DFT results

DFT-r2SCAN gives ZnHg₃S₄ (No. 38) a min. optical phonon freq. at Γ (imag. as negative) of 14.34 cm-1.
DFT-PBEsol gives HfZr2TiO8 (P-42m) (-1% biaxial strain in the (100) plane) a min. optical phonon freq. at Γ (imag. as negative) of 117.4 cm-1, a mean high-frequency relative permittivity of 5.755 and a directionally averaged long-wavelength refractive index of 2.399.
DFT-PBEsol predicts that Cs₂RbMg₃H₉ (No. 166) (-2% uniaxial strain along [11-20]) has a min. optical phonon freq. at Γ (imag. as negative) of 57.05 cm-1.
DFT-r2SCAN gives HP-LaPdSn (+1.5% uniaxial strain along [11-20]) a min. optical phonon freq. at Γ (imag. as negative) of 72.25 cm-1.
DFT-PBEsol predicts that KNaTiF₆ (No. 149) (+3% biaxial strain in the (10-10) plane) has a min. optical phonon freq. at Γ (imag. as negative) of 65.85 cm-1, a mean high-frequency relative permittivity of 1.992 and a directionally averaged long-wavelength refractive index of 1.411.
r²SCAN+D3(BJ)-ATM gives Rb₂PdF₃Cl (No. 38) a min. optical phonon freq. at Γ (imag. as negative) of 70.23 cm-1, a mean high-frequency relative permittivity of 2.470 and a directionally averaged long-wavelength refractive index of 1.572.
HSE12s predicts that SrNiSn₂Si (No. 107) has a min. optical phonon freq. at Γ (imag. as negative) of 100.5 cm-1.
SevenNet-0 (machine-learned potential) gives CdZn₂In₂O₆ (No. 160) a min. optical phonon freq. at Γ (imag. as negative) of 41.95 cm-1.
DFT-r2SCAN predicts that In₅P₃Sb₂ (No. 119) has a min. optical phonon freq. at Γ (imag. as negative) of 34.30 cm-1, an average lattice thermal conductivity at room temperature of 10.24 W/m·K, a κL (⊥ c, 300 K) of 12.12 W/m·K and a directionally averaged lattice thermal conductivity at room temperature without isotope scattering of 10.28 W/m·K.
DFT-PBEsol gives K₂CdSnS₄ (No. 5) (+1.6% uniaxial strain along [010], other dimensions held) a min. optical phonon freq. at Γ (imag. as negative) of 56.93 cm-1, a mean high-frequency relative permittivity of 4.656 and a directionally averaged long-wavelength refractive index of 2.158.
DFT-PBEsol predicts that Co₃Al₂Ge₂ (No. 71) (+1% biaxial strain in the (100) plane, other dimensions held) has a min. optical phonon freq. at Γ (imag. as negative) of 103.5 cm-1.
DFT-r2SCAN gives Na₂HgSiS₄ (No. 121) a min. optical phonon freq. at Γ (imag. as negative) of 45.02 cm-1.
SevenNet-l3i5 (machine-learned potential) gives KInO₂ (No. 166) (on the lattice of KLuO2) a min. optical phonon freq. at Γ (imag. as negative) of 97.46 cm-1.
r²SCAN+D3(BJ) predicts that 1T-SnSe₂ (+1% uniaxial strain along [0001]) has a min. optical phonon freq. at Γ (imag. as negative) of 121.5 cm-1, an average lattice thermal conductivity at room temperature of 6.883 W/m·K, a κL (⊥ c, 300 K) of 9.661 W/m·K, a c-axis κ_lat at room temperature of 1.328 W/m·K and a directionally averaged lattice thermal conductivity at room temperature without isotope scattering of 7.010 W/m·K. In the lab, unstrained SnSe2 (P-3m1) shows a thermal conductivity of 0.9 W/(m K) (single crystal, along c, 300 K, laser flash) and a thermal conductivity of 6.9 W/(m K) (single crystal, in the basal plane, 300 K, laser flash).
SevenNet-0 (machine-learned potential) predicts that Cr3Si-type Ti₃Hg has a min. optical phonon freq. at Γ (imag. as negative) of 66.52 cm-1.
DFT-HSE06 predicts that MgZnSi (No. 189) has a min. optical phonon freq. at Γ (imag. as negative) of 96.55 cm-1.